{"compound": "Cu6Sn5", "space_group": "C2/c, No. 15", "method": "HSEsol", "cell parameter a [Å]": 10.931, "b-axis lattice constant [Å]": 7.206, "cell parameter along the c axis [Å]": 9.772, "β [degrees]": 98.79, "expt.": "a = 11.022, b = 7.282, c = 9.827 Å (on the paper's own axes)"}